DFT results

[SevenNet-0 (machine-learned potential)] Sn₃Si₄Ge in R3, #146: S-wave velocity of the polycrystalline material = 1.783 km/s, elastic Debye temperature θD = 207.4 K
[DFT (LDA)] In2GaAs3 in P3m1, (11-20) surface, 8.4 Å film: conduction band minimum below the vacuum level = 4.27 eV
[MACE-MPA-0 (machine-learned potential)] BaAu₂PbO₄ in C2/m, #12: bulk modulus B0 = 46 GPa
[DFT (PBEsol)] TaNbC in P3m1, #156, neutral v_Ta center, pure-element reservoirs, 27-atom supercell: formation energy E_f = 5.24 eV
[PBE+D3(BJ)] CdCl₂ in R3̄m, #166: cell volume per atom = 25.0 A^3/atom [lab value: volume 24.94 Å³/atom (diffraction)]
[PBE+D3(BJ)] TiMoS₄ in P6̄m2, #187, As_S center (next to 3 Ti), site fraction 1/16: density of states within about 0.4 eV of the Fermi energy = 0.325 states/eV per atom
[DFT (PBE)] Li₄NI in R3̄m, #166, Ni_Li center (4-fold site), with 25% nickel: cell spin magnetic moment = 1 μ_B, maximum spin magnetic moment on a single atom = 0.732 μ_B
[DFT (PBE)] cubic SrTiO₃, neutral v_Sr center, 40-atom supercell (remark: doubtful): cell spin magnetic moment = 0.118 μ_B, maximum spin magnetic moment on a single atom = 0.006 μ_B
[DFT (r2SCAN)] rock-salt TaC: cell volume per atom = 11.1 A^3/atom [lab value: volume 11.04 Å³/atom (diffraction)]
[DFT (PBEsol)] Li3Cl2Br in Immm: length of lattice vector a = 3.662 Å, unit-cell parameter b = 5.197 Å, lattice constant c = 10.99 Å, density = 2.724 g/cm3, avg. NN distance rNN = 2.534 Å, average distance from Li to its 6 nearest neighbors = 2.594 Å
[DFT (PBE)] Ti₃Co₃SiGe₂ in P6̄, #174: net magnetization = 0.06 μ_B/atom
[DFT (r2SCAN)] GaAlO₃ in R32, #155, neutral v_Al center, 40-atom supercell: cell spin magnetic moment = 3 μ_B, maximum spin magnetic moment on a single atom = 0.531 μ_B
[DFT (LDA)] rock-salt InN(001) slab, 14.0-Å-thick slab (remark: doubtful: it includes the strain energy of another functional's geometry): surface energy σ = 1.10 J/m²
[DFT (PBEsol)] Y₄InN₅(010) slab in Immm, #71, 7.3-Å-thick slab: E_vac − E_VBM = 3.52 eV
[PBE+D3(BJ)] WVS₄ in P6̄m2, #187, neutral Va_S center (next to 3 V), 24-atom supercell: mean radial displacement of the defect's first coordination shell (positive outward) = 0.187 Å, largest host-atom relaxation distance = 0.516 Å
[DFT (PBEsol)] MgZnO₂(101̄0) slab in R3̄m, #166, 5.2-Å-thick slab: avg. NN distance rNN = 1.912 Å, extent of the slab's atomic coordinates along the surface normal = 6.123 Å, min. internuclear distance = 1.749 Å
[PET-OMat-S (machine-learned potential)] WN in P63mc, (10-10) surface, 7.5 Å film (remark: doubtful: the cells may differ in a second way, such as a distortion that only some of them made, so their differences needn't come from the stated change): surface energy σ = 1.19 J/m²
[HSEsol] 2H-InAs(112̄0) slab, 6.4-Å-thick slab (remark: doubtful: the step to a band edge, which was taken from another method's bands, may not hold here): conduction band minimum below the vacuum level = 4.05 eV [lab value: InAs (cubic, F-43m): electron affinity 4.9 eV]
[PBE+D3(BJ)] BiTeI in P3m1, sheet, 2 layers (remark: doubtful): E_vac − E_VBM = 5.06 eV
[DFT (PBEsol)] CoCuGeSi in Pmc21, (010) surface, 17.2 Å film: density of states within about 0.2 eV of the Fermi energy = 0.475 states/eV per atom
[DFT (PBE)] IrTe2 in P-3m1, (10-10) surface, 13.6 Å film: density of states within about 0.2 eV of the Fermi energy = 0.606 states/eV per atom
[PBE0@PBE] ZnSiN₂(112̄0) slab in R3m, #160, 7.7-Å-thick slab: computed minimum direct band gap = 3.211 eV
[DFT (LDA)] half-Heusler MnNiAs(110) slab, 4.0-Å-thick slab: computed VBM–CBM gap = 0.00 eV
[PBE+D3(BJ)] WMoS2Se2 in P3m1, Sb substituting for Se (next to 3 W), 1 in 8 (remark: doubtful: the moment doesn't fit the electron count, so bands are partly filled on this k-mesh): cell spin magnetic moment = 0.739 μ_B, maximum spin magnetic moment on a single atom = 0.083 μ_B
[DFT (r2SCAN)] AgAl in P-6m2, (11-20) surface, 10.4 Å film: workfunction = 4.10 eV
[r²SCAN+rVV10] AlBN₂(112̄0) slab in P3m1, #156, 8.6-Å-thick slab: computed VBM–CBM gap = 3.15 eV
[DFT (PBE)] BiPd(112̄0) slab in P6₃/mmc, #194, 8.6-Å-thick slab: density of states within about 0.2 eV of the Fermi energy = 0.545 states/eV per atom
[SCAN] rutile GeO2 in P42/mnm, (100) surface, 20.1 Å film: conduction band minimum below the vacuum level = 6.70 eV
[DFT (PBEsol)] CaN₂(100) slab in I4/mmm, #139, 7.1-Å-thick slab: avg. NN distance rNN = 1.613 Å, extent of the slab's atomic coordinates along the surface normal = 5.491 Å, min. internuclear distance = 1.204 Å
[DFT (PBE)] Sr₂ZrSnO₆ in I4/m, #87, Ba_Sr center, site fraction 1/6 (remark: doubtful: it includes the strain energy of another functional's geometry): substitution energy = 0.08 eV
[PBE+D4] GaAlS₃ in P1̄, #2, neutral S_Al center, pure-element reservoirs, 30-atom supercell (remark: doubtful: it includes the strain energy of another functional's geometry): formation energy E_f = 4.51 eV
[MACE-MPA-0 (machine-learned potential)] HfNb₂CN₂ in P3̄m1, #164: E_f = -1.14 eV atom⁻¹